WS2, neutral W vacancy in a sheet, 36-atom cell
functional: HSE
remark: doubtful
computed widest gap near the Fermi level: 0.796 eV

ilmenite-type ZnTiO3 (R-3)
functional: GGA-PBEsol
computed widest gap near the Fermi level: 3.079 eV
computed gap between filled and empty levels: 3.079 eV
measured: band gap 3.1 eV

ordered Sc0.6In0.4N (C2/m), neutral vacancy on the N sublattice (next to 4 In and 2 Sc), 30-atom cell
functional: optB88-vdW
computed widest gap near the Fermi level: 0.604 eV
computed gap between filled and empty levels: 0.000 eV

GeSi5C6 (P3m1)
functional: HSE06@PBE
computed widest gap near the Fermi level: 2.665 eV
computed gap between filled and empty levels: 2.665 eV

Zn2SSe (R3m), neutral Se vacancy, 28-atom cell
functional: r²SCAN
computed widest gap near the Fermi level: 2.554 eV
computed gap between filled and empty levels: 2.554 eV

ordered Sc0.5In0.5N (Amm2)
functional: optB88-vdW
computed widest gap near the Fermi level: 0.879 eV
computed gap between filled and empty levels: 0.879 eV

ordered WS1.75Se0.25 (Pm), Ga-on-W substitution (site 3 of 4), 12.5% Ga
functional: HSE
remark: doubtful: the moment doesn't fit the electron count, so bands are partly filled on this k-mesh
computed widest gap near the Fermi level: 0.556 eV
computed gap between filled and empty levels: 0.000 eV
net spin moment of the cell: 0.746 μB
largest spin moment on one atom: 0.183 μB

LiNaNbO6Ta (R3), Ca-on-Na substitution, 1 in 4
functional: GGA-PBE
computed widest gap near the Fermi level: 2.886 eV
computed gap between filled and empty levels: 0.000 eV

Mg2N4SiSn (I-4)
functional: HSE
computed widest gap near the Fermi level: 3.585 eV
computed gap between filled and empty levels: 3.585 eV

SnSe2 (tin(IV) selenide), neutral vacancy on the Sn sublattice in a sheet, 36-atom cell
functional: HSE
computed widest gap near the Fermi level: 1.078 eV
computed gap between filled and empty levels: 1.078 eV

CsFeS2 (Imm2)
functional: DFT-LDA
computed widest gap near the Fermi level: 0.667 eV
computed gap between filled and empty levels: 0.667 eV

ordered Ga0.125Al0.875N (Cmmm)
functional: PW91
computed widest gap near the Fermi level: 3.428 eV
computed gap between filled and empty levels: 3.428 eV

chalcopyrite AIS (I-42d), Pt-on-Ag substitution, 1 in 8
functional: r2SCANh
computed widest gap near the Fermi level: 0.739 eV
computed gap between filled and empty levels: 0.739 eV
net spin moment of the cell: 1.002 μB
largest spin moment on one atom: 0.569 μB
measured: undoped AgInS2 (chalcopyrite, I-42d): band gap 1.9 eV (direct, at unspecified low temperature, electroreflectance)

GeSb2Se4 (R3m), S-on-Se substitution (next to 6 Sb), 1 in 16
functional: HSE06@PBE
computed widest gap near the Fermi level: 0.668 eV
computed gap between filled and empty levels: 0.668 eV

GaP (gallium(III) phosphide), neutral vacancy on the P sublattice, 32-atom cell
functional: GGA-PBE
computed widest gap near the Fermi level: 0.979 eV
computed gap between filled and empty levels: 0.000 eV
measured: undoped GaP (F-43m): band gap 2.2 eV (surface-barrier photoresponse)

GeN4Si2 (Cc), Al-on-Si substitution (site 2 of 2), 1 in 8
functional: GGA-PBE
computed widest gap near the Fermi level: 3.114 eV
computed gap between filled and empty levels: 0.000 eV

AsGa3P2 (Imm2), neutral vacancy on the Ga sublattice (next to 1 As and 3 P), 30-atom cell
functional: rSCAN
computed widest gap near the Fermi level: 1.658 eV
computed gap between filled and empty levels: 0.000 eV

BiGeSbTe4 (C2/m)
functional: r²SCAN
computed widest gap near the Fermi level: 0.492 eV
computed gap between filled and empty levels: 0.492 eV
measured: BiGeSbTe4 (trigonal, R-3m): band gap 0.2 eV

cotunnite-type CaH2 (Pnma)
functional: PBEsol+U
computed widest gap near the Fermi level: 2.826 eV
computed gap between filled and empty levels: 2.826 eV

BaTiO3 (Pmm2), under -1% of biaxial strain in the (100) plane
functional: PBE0
computed widest gap near the Fermi level: 4.106 eV
computed gap between filled and empty levels: 4.106 eV
measured: BaTiO3 (P4mm): band gap 3.3 eV (n-type)

SnS2 (Fd-3m)
functional: GGA-PBE
computed widest gap near the Fermi level: 1.176 eV
computed gap between filled and empty levels: 1.176 eV
measured: SnS2 (hexagonal, P-3m1): band gap 2.22 eV (300 K)

CuGeLa3Se7 (P63), neutral Ge antisite on the Se site (site 1 of 3), 24-atom cell
functional: r2SCANh
computed widest gap near the Fermi level: 1.140 eV
computed gap between filled and empty levels: 1.140 eV
net spin moment of the cell: 2 μB
largest spin moment on one atom: 0.587 μB
measured: undoped CuGeLa3Se7 (hexagonal, P63): band gap 2.0 eV (approximate value)

ZnAl2O4 (zinc aluminate) (I41/amd)
functional: HSE
computed widest gap near the Fermi level: 5.936 eV
computed gap between filled and empty levels: 5.936 eV

PtS3Se3Sn2, neutral S antisite on the Sn site (next to 3 S and 3 Se) in a sheet, 27-atom cell
functional: HSE06@PBE
computed widest gap near the Fermi level: 1.739 eV
computed gap between filled and empty levels: 1.739 eV

ordered Ga0.5Al0.5As (C2)
functional: r²SCAN
computed widest gap near the Fermi level: 1.404 eV
computed gap between filled and empty levels: 1.404 eV

InN3ScY (P3m1)
functional: HSE03
computed widest gap near the Fermi level: 1.816 eV
computed gap between filled and empty levels: 1.816 eV

S5SeZn6 (P3m1), As-on-S substitution (site 5 of 5), 1 in 20
functional: DFT-LDA
remark: doubtful: the moment doesn't fit the electron count, so bands are partly filled on this k-mesh
computed widest gap near the Fermi level: 1.209 eV
computed gap between filled and empty levels: 0.000 eV

Ba2O6SnTi (Amm2)
functional: DFT-LDA
computed widest gap near the Fermi level: 2.203 eV
computed gap between filled and empty levels: 2.203 eV

ordered In0.25Ga0.75P (R3m), Sb-on-P substitution (site 2 of 4), 1 in 16
functional: PBE0@PBE
computed widest gap near the Fermi level: 2.052 eV
computed gap between filled and empty levels: 2.052 eV

AlF3 (Pm-3m), neutral F vacancy, 32-atom cell
functional: r²SCAN
computed widest gap near the Fermi level: 5.238 eV
computed gap between filled and empty levels: 1.853 eV
measured: undoped AlF3 (R-3c): band gap 11.0 eV (approximate value)

ordered AlAs0.5Sb0.5 (P3m1)
functional: r²SCAN
computed widest gap near the Fermi level: 0.880 eV
computed gap between filled and empty levels: 0.880 eV

skippenite (Bi2Se2Te) (R-3m)
functional: r2SCAN+D3(BJ)
computed widest gap near the Fermi level: 1.005 eV
computed gap between filled and empty levels: 1.005 eV
measured: Bi2Se2Te (alloy, R-3m): band gap 0.25 eV (ARPES at 10-80 K)